* Hg₄S₂SeTe (I-42m, No. 121): MS0 volume 28.8 Å³ per atom
* Co₄Ta₃Ge₂Si₂ (Immm, No. 71): DFT (PBEsol) volume 13.1 Å³ per atom
* cubic TiBaO₃ (Pm-3m, No. 221), -0.8% biaxial strain in the (001) plane: r2SCAN meta-GGA volume 12.6 Å³ per atom [expt.: unstrained TiBaO3 (Pm-3m): volume 13.61 Å³/atom (diffraction)]
* Ca3Al3Sn2VO14 (P321): HSE06 hybrid DFT volume 12.4 Å³ per atom
* B2 AlPd, +0.8% biaxial strain in the (001) plane: optB88-vdW (remark: doubtful: the k-mesh, or the interpolation on it, may be too coarse) volume 14.7 Å³ per atom
* LiS₈ (Cm, No. 8), at 3 GPa: r2SCAN meta-GGA volume 19.8 Å³ per atom
* Pd₂Ir (I4/mmm, No. 139), at 8 GPa: r2SCAN meta-GGA volume 14.3 Å³ per atom
* SnPb₄Se₃Te₂ (R3m, No. 160), -1.5% biaxial strain in the (11-20) plane: GFN1-xTB (tight binding) volume 26.2 Å³ per atom
* In₂TeS (Ima2, No. 46), -1.2% biaxial strain in the (001) plane: PET-OMat-S (machine-learned potential) volume 30.2 Å³ per atom
* SnCu₂Pd₂ (C2/m, No. 12): MS-B86bl volume 14.6 Å³ per atom
* BiAuCs₂ (Cmcm, No. 63): SG4 volume 42.4 Å³ per atom
* TiBrI₂ (Ama2, No. 40): r²SCAN+D3(BJ) volume 34.3 Å³ per atom
* Mn₃Si (Pm-3n, No. 223), at 2 GPa: r2SCAN meta-GGA (remark: doubtful) volume 11.2 Å³ per atom [expt.: Mn3Si (Fm-3m) at ambient pressure: volume 11.71 Å³/atom (diffraction)]
* C₁₈H₈N₄O₂ (C2/m, No. 12), at 0.5 GPa: SevenNet-0+D3(BJ) (machine-learned potential) volume 9.1 Å³ per atom [expt.: C18H8N4O2 (C2/m) at ambient pressure: volume 10.04 Å³/atom (296 K, diffraction)]
* Hg₂Cd₃S₅ (Imm2, No. 44): DFT (PBEsol) volume 25.1 Å³ per atom
* Ga₃AlTe₃Se (Cm, No. 8), +0.5% biaxial strain in the (001) plane: rev-vdW-DF2 volume 29.5 Å³ per atom